HSE06 run on FrLuS2 [P63/mmc], hafnium on the lutetium site, 1 in 8 (remark: doubtful: the k-mesh, or the interpolation on it, may be too coarse) finished: calculated largest eigenvalue gap in the neighborhood of the Fermi level = 2.502 eV, total magnetic moment per cell = 0.500 μ_B, maximum local spin moment = 0.080 μ_B
PBEsol run on Cs2Y2S3Te [P3m1], neutral vacancy on the yttrium sublattice (next to 6 S), 32-atom cell (remark: doubtful: the moment doesn't fit the electron count, so bands are partly filled on this k-mesh) finished: calculated largest eigenvalue gap in the neighborhood of the Fermi level = 1.121 eV, calculated highest occupied to lowest unoccupied eigenvalue gap = 0.000 eV
HSE06 run on ZnWO4 (zinc tungsten oxide) [P2/c], scandium on the zinc site, 25% Sc finished: calculated largest eigenvalue gap in the neighborhood of the Fermi level = 3.870 eV, calculated highest occupied to lowest unoccupied eigenvalue gap = 0.464 eV, total magnetic moment per cell = 1 μ_B, maximum local spin moment = 0.281 μ_B
HSE06+D3(BJ) run on Se2S [P21], chlorine on the selenium site (site 2 of 2), 1 in 24 finished: calculated largest eigenvalue gap in the neighborhood of the Fermi level = 1.270 eV, calculated highest occupied to lowest unoccupied eigenvalue gap = 0.946 eV, total magnetic moment per cell = 1 μ_B, maximum local spin moment = 0.336 μ_B
DD-r²SCANH run on SrAg2SnS3Se [P1] finished: calculated largest eigenvalue gap in the neighborhood of the Fermi level = 1.357 eV, calculated highest occupied to lowest unoccupied eigenvalue gap = 1.357 eV
HSE06 run on SnS2 (stannic sulfide) [I41/amd], carbon on the sulfur site, 1 in 16 finished: calculated largest eigenvalue gap in the neighborhood of the Fermi level = 1.275 eV, calculated highest occupied to lowest unoccupied eigenvalue gap = 1.275 eV [lab value: undoped SnS2 (P-3m1): band gap 2.28 eV (single crystal, XPS and inverse photoemission)]
r²SCAN+D3(BJ)-ATM run on InGa5As6 [P-4m2] finished: calculated largest eigenvalue gap in the neighborhood of the Fermi level = 0.692 eV, calculated highest occupied to lowest unoccupied eigenvalue gap = 0.692 eV
HSE06 run on Ge3Si13 [P1], carbon on the germanium site (site 1 of 2), 1 in 6 finished: calculated largest eigenvalue gap in the neighborhood of the Fermi level = 1.019 eV, calculated highest occupied to lowest unoccupied eigenvalue gap = 1.019 eV
HSE06 run on Ga4Al2P3As3 [Pm], neutral P-on-As antisite (site 2 of 3), 24-atom cell finished: calculated largest eigenvalue gap in the neighborhood of the Fermi level = 1.990 eV, calculated highest occupied to lowest unoccupied eigenvalue gap = 1.990 eV
PBEsol run on Cd3S2Te [P3m1], neutral vacancy on the sulfur sublattice (site 1 of 2), 24-atom cell finished: calculated largest eigenvalue gap in the neighborhood of the Fermi level = 0.219 eV, calculated highest occupied to lowest unoccupied eigenvalue gap = 0.219 eV
PBEsol run on Ga3Al5As8 [Cm], neutral vacancy on the aluminum sublattice (site 4 of 4), 32-atom cell finished: calculated largest eigenvalue gap in the neighborhood of the Fermi level = 0.703 eV, calculated highest occupied to lowest unoccupied eigenvalue gap = 0.000 eV
r2SCAN run on Cu2NiSnO4 [P2/m], cobalt on the copper site (site 2 of 2), 6.25% Co finished: calculated largest eigenvalue gap in the neighborhood of the Fermi level = 0.502 eV, calculated highest occupied to lowest unoccupied eigenvalue gap = 0.502 eV
DD-r²SCANH run on Mg2Cd4SeTe5 [Pmm2], neutral vacancy on the tellurium sublattice (site 4 of 5), 24-atom cell finished: calculated largest eigenvalue gap in the neighborhood of the Fermi level = 2.171 eV, calculated highest occupied to lowest unoccupied eigenvalue gap = 2.171 eV
r²SCAN+SOC run on Cs4HCl2Br [P2/m] finished: calculated largest eigenvalue gap in the neighborhood of the Fermi level = 3.635 eV, calculated highest occupied to lowest unoccupied eigenvalue gap = 3.635 eV
DD-PBE0 run on BiCrF6 [R-3] finished: calculated largest eigenvalue gap in the neighborhood of the Fermi level = 6.584 eV, calculated highest occupied to lowest unoccupied eigenvalue gap = 6.584 eV, maximum local spin moment = 2.595 μ_B
DD-PBE0 run on MgZn2S3 [I-4m2] finished: calculated largest eigenvalue gap in the neighborhood of the Fermi level = 4.019 eV, calculated highest occupied to lowest unoccupied eigenvalue gap = 4.019 eV
r2SCAN run on Cd3Zn4Te7 [P1] finished: calculated largest eigenvalue gap in the neighborhood of the Fermi level = 1.417 eV, calculated highest occupied to lowest unoccupied eigenvalue gap = 1.417 eV
HSE06 run on W2Mo2S5Te3 [P3m1], neutral S-on-Te antisite (site 2 of 3), 48-atom cell finished: calculated largest eigenvalue gap in the neighborhood of the Fermi level = 0.328 eV, calculated highest occupied to lowest unoccupied eigenvalue gap = 0.328 eV
PBEsol run on BaTiAs2O8 [P-3] finished: calculated largest eigenvalue gap in the neighborhood of the Fermi level = 2.856 eV, calculated highest occupied to lowest unoccupied eigenvalue gap = 2.856 eV
HSE06 run on HfSe3 (hafnium triselenide) [P21/m], magnesium on the hafnium site, 12.5% Mg finished: calculated largest eigenvalue gap in the neighborhood of the Fermi level = 0.600 eV, calculated highest occupied to lowest unoccupied eigenvalue gap = 0.000 eV [lab value: undoped HfSe3 (ZrSe3 type, P21/m): optical gap 1.02 eV (diffuse reflectance spectroscopy)]
HSE06 run on Ba2LaRuO6 [P-1] (remark: not the ground state) finished: calculated largest eigenvalue gap in the neighborhood of the Fermi level = 2.229 eV, calculated highest occupied to lowest unoccupied eigenvalue gap = 2.229 eV, maximum local spin moment = 1.903 μ_B [lab value: ordered moment 1.96 μB (powder, for Ru, neutron diffraction)]
HSE12s run on Sr2PtH4 [I4/mmm] finished: calculated largest eigenvalue gap in the neighborhood of the Fermi level = 1.280 eV, calculated highest occupied to lowest unoccupied eigenvalue gap = 1.280 eV
PBEsol run on TiSi3O8 [P3], nitrogen on the oxygen site (site 3 of 4), 1 in 24 finished: calculated largest eigenvalue gap in the neighborhood of the Fermi level = 3.309 eV, calculated highest occupied to lowest unoccupied eigenvalue gap = 0.000 eV
GW (G0W0 from r²SCAN) run on zeta-diniobium pentoxide finished: calculated largest eigenvalue gap in the neighborhood of the Fermi level = 4.070 eV, calculated highest occupied to lowest unoccupied eigenvalue gap = 4.070 eV [lab value: Nb2O5 (U3O8 type): band gap 3.3 eV]
r2SCAN run on HgZn6S5Se2 [R3m], neutral vacancy on the sulfur sublattice (site 1 of 5), 42-atom cell finished: calculated largest eigenvalue gap in the neighborhood of the Fermi level = 0.711 eV, calculated highest occupied to lowest unoccupied eigenvalue gap = 0.711 eV
HSE06 run on stannite Cu2ZnGeS4 [I-42m], Ga substituting for Cu, 1 in 10 finished: calculated largest eigenvalue gap in the neighborhood of the Fermi level = 1.072 eV, calculated highest occupied to lowest unoccupied eigenvalue gap = 0.000 eV [lab value: undoped Cu2ZnGeS4 (stannite, I-42m): band gap 2.25 eV (300 K, direct)]
r²SCAN+D3(BJ) run on Ca6SeTe5 [C2/m], iodine on the tellurium site (site 1 of 3), 1 in 20 finished: calculated largest eigenvalue gap in the neighborhood of the Fermi level = 2.036 eV, calculated highest occupied to lowest unoccupied eigenvalue gap = 0.000 eV
r²SCANh run on Ni2GeO4 (nickel orthogermanate) [I41/amd] finished: calculated largest eigenvalue gap in the neighborhood of the Fermi level = 3.303 eV, calculated highest occupied to lowest unoccupied eigenvalue gap = 3.303 eV, maximum local spin moment = 1.703 μ_B [lab value: Ni2GeO4 (cubic, Fd-3m): ordered moment 2.2 μB (for Ni, 4.2 K)]
PBEsol run on ScInGaN3 [C2], neutral In vacancy (site 1 of 2), 36-atom cell (remark: doubtful: the moment doesn't fit the electron count, so bands are partly filled on this k-mesh) finished: calculated largest eigenvalue gap in the neighborhood of the Fermi level = 1.943 eV, calculated highest occupied to lowest unoccupied eigenvalue gap = 0.000 eV
PBE0+SOC run on Sr2HfPtO6 [C2/m], neutral vacancy on the oxygen sublattice (5-fold site), 30-atom cell finished: calculated largest eigenvalue gap in the neighborhood of the Fermi level = 4.044 eV, calculated highest occupied to lowest unoccupied eigenvalue gap = 4.044 eV
HSE06 run on SrCu2O2 [I41/amd] finished: calculated largest eigenvalue gap in the neighborhood of the Fermi level = 3.224 eV, calculated highest occupied to lowest unoccupied eigenvalue gap = 3.224 eV [lab value: band gap 3.2 eV (p-type)]
r²SCAN50 run on NaO2Br [P21/c], chlorine on the bromine site, 12.5% Cl finished: calculated largest eigenvalue gap in the neighborhood of the Fermi level = 7.056 eV, calculated highest occupied to lowest unoccupied eigenvalue gap = 7.056 eV